| crystal | space group | system | functional | remark | volume [A^3/atom] | experiment |
|---|---|---|---|---|---|---|
| monoclinic AgAuB2O4 | C2 | - | MACE-MPA-0+D3(BJ) (machine-learned potential) | - | 12.9 | - |
| trigonal Li2Ta2SeTe3 | P3m1 | - | r2SCAN0 | - | 21.0 | - |
| hexagonal In3NiAl3Ge2 | P-62m | - | PBEsol | - | 18.5 | - |
| orthorhombic TaPtSi | Pnma | - | PBEsol | - | 14.9 | - |
| hexagonal Co3Si | P63/mmc | -3% uniaxial strain along [1-100] | r2SCAN+rVV10 | - | 9.9 | - |
| monoclinic C8H18N2O4 | C2/m | at 4.5 GPa | r2SCAN+D3(BJ) | - | 6.7 | C8H18N2O4 (C2/m) at ambient pressure: volume = 8.38 Å³/atom (298 K, diffraction) |
| tetragonal WCo3Si5 | I-4m2 | +0.8% biaxial strain in the (001) plane | PET-MAD-S 1.6 (machine-learned potential) | - | 13.3 | - |
| Hf2TiSiO8 | P2/m | at 6 GPa | PBEsol | - | 10.6 | - |
| tetragonal PdAg4Zn4 | I4/mmm | - | optB86b-vdW | - | 15.5 | - |
| L10 FeNi | P4/mmm | - | LDA | - | 10.3 | volume = 11.49 Å³/atom (diffraction) |
| triclinic CuAgAl2Te4 | P1 | +1% biaxial strain in the (001) plane | r²SCAN | - | 29.5 | - |
| SrCo3B | Imma | - | HISS | doubtful: it relaxed to a cell whose proportions differ from the given one's by over 8% | 17.2 | - |
| Cd2Zn2SeTe3 | P3m1 | - | vdW-DF3-opt2 | - | 30.4 | - |
| tetragonal carbon dioxide | P42/mnm | at 4 GPa | optB88-vdW | - | 11.3 | CO2 (Pa-3) at ambient pressure: volume = 14.82 Å³/atom (150 K, diffraction) |
| rhombohedral Si5CSn4 | R3m | at 3 GPa | PBEsol | - | 22.4 | - |
| orthorhombic Ba4ZnAg2Al | Pmm2 | Pmm2 order with 0% unlike pairs | PBEsol | - | 34.4 | - |
| tetragonal ScTiHf2Pd12 | I4/mmm | -1% uniaxial strain along [100] | SevenNet-0 (machine-learned potential) | - | 15.9 | - |
| orthorhombic Ta7W | Cmmm | -1% uniaxial strain along [100] | PBEsol | - | 17.3 | - |
| MoCo3Si2 | P4/mmm | - | SevenNet-l3i5 (machine-learned potential) | - | 11.6 | - |
| monoclinic Ba2ZnHgO4 | P2/m | - | PET-OMat-S (machine-learned potential) | - | 24.2 | - |
| monoclinic In2TiBr2I4 | C2/m | - | PBEsol | - | 33.2 | - |
| NiCo6Al | P4/mmm | - | LDA | - | 10.3 | - |
| cubic LiCu3ZrTe4 | P-43m | - | HSE06 | - | 26.5 | - |
| SbGa4NAs4 | R3m | - | PET-MAD-S 1.6 (machine-learned potential) | - | 21.7 | - |